Simulation summary

When tetragonal CdMgTe₂ (I4̄2d) is calculated with GGA-PBEsol, the mass per unit volume is 4.815 g/cm³, the mean NN distance is 2.793 Å, the lattice constant a is 6.460 Å, the lattice parameter c is 12.95 Å and the average nearest-neighbor distance around Mg (CN = 4) is 2.786 Å.

When tetragonal Ru₂Co₃Ni₃ (P4̄m2) is calculated with GGA-PBE, the mass per unit volume is 9.779 g/cm³, the mean NN distance is 2.542 Å, the lattice constant a is 3.633 Å, the lattice parameter c is 7.140 Å and the average nearest-neighbor distance around Ru (CN = 12) is 2.554 Å.

When hexagonal MoWN₂ (P6̄m2) (superlattice with 4/4 periodicity) is calculated with GGA-PBE, the mass per unit volume is 12.61 g/cm³, the mean NN distance is 2.176 Å, the lattice constant a is 2.856 Å, the lattice parameter c is 22.96 Å, the average nearest-neighbor distance around Mo (CN = 6) is 2.183 Å and the average nearest-neighbor distance around W (CN = 6) is 2.188 Å.

When trigonal HfSTe (P3m1) is calculated with PBE+D3(BJ), the mass per unit volume is 7.452 g/cm³, the mean NN distance is 2.647 Å, the lattice constant a is 3.734 Å, the lattice parameter c is 6.241 Å and the average nearest-neighbor distance around Te (CN = 3) is 2.881 Å.

When trigonal ScInB₂N₄ (P3m1) (superlattice with 1/1 periodicity) is calculated with GGA-PBEsol, the mass per unit volume is 4.829 g/cm³, the mean NN distance is 1.698 Å, the lattice constant a is 3.044 Å, the lattice parameter c is 10.17 Å, the average nearest-neighbor distance around Sc (CN = 4) is 2.010 Å and the average nearest-neighbor distance around In (CN = 4) is 2.071 Å.

When orthorhombic Mg₃AsP (Cmme) (superlattice with 1/1 periodicity) is calculated with GGA-PBEsol, the mass per unit volume is 2.656 g/cm³, the mean NN distance is 2.605 Å, the lattice constant a is 8.466 Å, the b-axis lattice constant is 8.703 Å, the lattice parameter c is 6.069 Å and the average nearest-neighbor distance around As (CN = 6) is 2.663 Å.

We ran DFT-LDA on trigonal TaWCN (P3m1) (superlattice with 2/2 periodicity) and found that its mass per unit volume is 12.98 g/cm³, its mean NN distance is 1.978 Å, its lattice constant a is 3.110 Å, its lattice parameter c is 11.93 Å, its average nearest-neighbor distance around N (CN = 4) is 2.041 Å and its average nearest-neighbor distance around C (CN = 4) is 2.035 Å.

We ran GGA-PBE on trigonal CoNiP₂ (P3̄m1) and found that its mass per unit volume is 6.070 g/cm³, its mean NN distance is 2.300 Å, its lattice constant a is 3.411 Å, its lattice parameter c is 4.874 Å and its average nearest-neighbor distance around P (CN = 6) is 2.317 Å.

We ran GGA-PBE on orthorhombic VGeSi (F222) and found that its mass per unit volume is 6.078 g/cm³, its mean NN distance is 2.523 Å, its lattice constant a is 4.686 Å, its b-axis lattice constant is 8.282 Å, its lattice parameter c is 8.541 Å and its average nearest-neighbor distance around V (CN = 10) is 2.656 Å.

When hexagonal BaAuBi (P6₃/mmc) is calculated with GGA-PBE, the mass per unit volume is 8.864 g/cm³, the mean NN distance is 3.156 Å, the lattice constant a is 4.972 Å, the lattice parameter c is 9.508 Å and the average nearest-neighbor distance around Au (CN = 3) is 2.871 Å. Measurements on BaAuBi (P63/mmc) find a = 4.886, c = 9.241 Å (diffraction).

We ran rev-vdW-DF2 on trigonal WMoSe₂S₂ (P3m1) and found that its mass per unit volume is 7.256 g/cm³, its mean NN distance is 2.459 Å, its lattice constant a is 3.234 Å, its lattice parameter c is 12.68 Å and its average nearest-neighbor distance around S (CN = 3) is 2.419 Å.

We ran GGA-PBEsol on orthorhombic Ti₂Cr₂CN₃ (Cmmm) (superlattice with 1/1 periodicity) and found that its mass per unit volume is 5.917 g/cm³, its mean NN distance is 2.009 Å, its lattice constant a is 5.837 Å, its b-axis lattice constant is 8.333 Å, its lattice parameter c is 2.928 Å and its average nearest-neighbor distance around Ti (CN = 6) is 2.073 Å.